{"compound": "Ag2CdSnS4", "space_group": "I-42m", "system": "P substituting for S, 1 in 16", "method": "r2SCAN", "substitution energy E_sub [eV]": 1.6}
{"compound": "rhombohedral aluminum (Al)", "space_group": "R-3m", "method": "r2SCAN", "mean atomic volume [Å³/atom]": 16, "lab value": "Al (Fm-3m): volume = 16.60 Å³/atom (diffraction)"}
{"compound": "cubic As1 Rh1 Ti1(110)", "space_group": "F-43m", "system": "d_slab = 10.3 Å", "method": "SevenNet-0 (machine-learned potential)", "surface energy per unit area [J/m²]": 1.1}
{"compound": "SrZn3", "space_group": "Pmmn", "system": "(100) surface, 10.7 Å film", "method": "HSE06", "calculated band gap [eV]": 0.0}
{"compound": "trigonal Pd2 S1 Se1 Te2", "space_group": "P3m1", "system": "ultrathin sheet, N = 3 layers", "method": "r2SCAN", "calculated band gap [eV]": 0.0}
{"compound": "tetragonal Mo1 O6 Sc2(001)", "space_group": "P42/mnm", "system": "d_slab = 13.9 Å", "method": "HSE06", "electron affinity χ [eV]": 2.0}
{"compound": "rhombohedral Ag1 Au1 Ba1 Mg1(11-20)", "space_group": "R3m", "system": "d_slab = 7.1 Å", "method": "r2SCAN", "remark": "doubtful", "density of states within about 0.2 eV of the Fermi energy [states/eV per atom]": 0.514}
{"compound": "trigonal Cd2 Mg1 S2 Te1", "space_group": "P3m1", "system": "I_S (next to 1 Cd and 3 Mg), 1 out of 18", "method": "r2SCAN", "substitution energy E_sub [eV]": 1.5}